[AM05] GaTi3 (Cmcm), on the lattice of Ti3Si (remark: doubtful: the average over energy may be far from the value at the Fermi level itself, and can even change the other way): electronic DOS in a window of about ±0.2 eV centered on the Fermi energy = 0.919 states/eV per atom
[mBJ] Zr4Si4SeS3 (I4mm): calculated energy gap = 0.00 eV
[SevenNet-0+D3(BJ) (machine-learned potential)] WSSe (P-6m2), +3.6% shear strain between [1-100] and [0001]: elastic strain energy = 0.587 meV/atom, shear stress component = 0.253 GPa
[r2SCAN] wurtzite aluminium nitride (P63mc), +1.5% shear strain between [1-100] and [11-20]: calculated smallest direct gap = 4.934 eV; vs experiment: unstrained AlN (P63mc): band gap 6.02 eV
[PBEsol] AlAg2Pd2 (I4/mmm): stiffness matrix element C33 = 176.7 GPa, stiffness matrix element C44 = 72.02 GPa, direction-averaged ω_p = 6.713 eV, in-plane Drude plasma frequency = 6.277 eV, c-axis unscreened plasma energy = 7.510 eV, product of resistivity and electron mean free path, averaged over directions = 12.19 10⁻¹⁶ Ω m²
[PET-OMat-S (machine-learned potential)] HgPb3S4 (P4/mmm): lowest Γ-point phonon frequency excluding acoustic modes (imaginary reported as negative) = -46.03 cm⁻¹
[optB88-vdW] TiScMg (P4/nmm): mean atomic volume = 20.7 Å3/atom
[HSEsol] WP2 (C2/m), +3% uniaxial strain along [100], other dimensions held: calculated energy gap = 0.00 eV; vs experiment: unstrained WP2 (Cmc21): band gap 0 eV (a metal, no gap)
[r2SCAN+D3(BJ)] ordered GeS0.5Te1.5 (Cm), -0.8% biaxial strain in the (001) plane: cell parameter a = 11.48 Å, length of lattice vector b = 6.341 Å, lattice parameter c = 6.652 Å, mass density = 4.673 g/cm3, mean nearest-neighbour distance = 2.421 Å, distance from germanium to the closest atom in its first coordination shell = 2.254 Å
[PBEsol] InZnTi4N2 (P-6m2): mean atomic volume = 13.4 Å3/atom
[HSE12s] Ta2ZrTiGe2 (I4mm): electronic DOS in a window of about ±0.2 eV centered on the Fermi energy = 0.379 states/eV per atom
[rVV10] MnAsSe4 (P-1): calculated energy gap = 0.00 eV
[PBEsol] BiZnAg (C2/m): electronic DOS in a window of about ±0.2 eV centered on the Fermi energy = 0.224 states/eV per atom, G_H = 19.38 GPa, isotropic Young's modulus in the Voigt–Reuss–Hill (VRH) scheme = 52.75 GPa, Poisson's ratio (Hill) = 0.361, polycrystalline longitudinal sound velocity = 3.030 km s⁻¹, transverse wave speed c_T in a polycrystalline solid = 1.412 km s⁻¹
[PBEsol] Be3Cd2Zn2Se7 (R3m): hole effective mass (harmonic mean over directions) = 0.451 m₀, G_H = 28.26 GPa, isotropic Young's modulus in the Voigt–Reuss–Hill (VRH) scheme = 73.83 GPa, stiffness matrix element C11 = 98.98 GPa, stiffness matrix element C12 = 40.49 GPa
[r2SCAN+D3(BJ)-ATM] WHf3CN3 (Amm2): heat of formation = -1.33 eV atom⁻¹
[HISS] Sc2InGa2N5 (C2/m): calculated smallest direct gap = 3.966 eV